DFT results

DFT-LDA run on Ca3HgO4 (P4/mmm) (remark: doubtful: the gap is so narrow that the bands may be crossed or inverted) finished: theoretical E_gap = 0.1 eV
DFT (PBEsol) run on orthorhombic Nb2O5 (niobium oxide) (Pmmn, No. 59) finished: B0 = 163 GPa
r2SCAN meta-GGA run on RhCuAl2 (P4mm), +2% biaxial strain in the (001) plane, other dimensions held finished: DOS within ~0.2 eV of EF = 0.441 states/eV per atom, Fermi-surface average of vF = 4.942 10⁵ m/s
DFT-LDA run on Ni3Si (Pm-3m) finished: V/N = 10 Å³/atom
DFT (PBEsol) run on tetragonal ordered Hg0.5Zn0.5Te (P-4m2, No. 115), ε_[110] = -2.25%, uniaxial finished: V/N = 31 Å³/atom
PBE+rVV10L run on cubic VTiO3 (vanadium titanium oxide) (Pm-3m, No. 221), at 4 GPa finished: V/N = 11 Å³/atom
r2SCAN meta-GGA run on ordered Hf0.8Zr0.2Se2, nanosheet, +4.8% in-plane biaxial strain finished: ionization energy = 6.3 eV
GW (G0W0 from PBE) run on sphalerite ZnSe finished: theoretical min. direct gap = 2.371 eV [expt.: band gap = 2.58 eV (sphalerite, at Γ)]
r2SCAN meta-GGA run on BiSb3Se3Te3, sheet, +3% uniaxial strain in its plane, at right angles to a shortest lattice vector (remark: doubtful) finished: CBM depth below vacuum = 4.8 eV
DFT-LDA run on tetragonal BaTiO3 (P4mm, No. 99) finished: V/N = 12 Å³/atom [expt.: volume = 12.86 Å³/atom (diffraction)]
r2SCAN meta-GGA run on monoclinic Zr3Ge3N8 (C2, No. 5) finished: average distance from the Zr site to its 4 nearest neighbors = 2.105 Å
r2SCAN+D3(BJ) run on orthorhombic TaMo2ReS8 (tantalum molybdenum rhenium sulfide) (Pmm2, No. 25) finished: V/N = 18 Å³/atom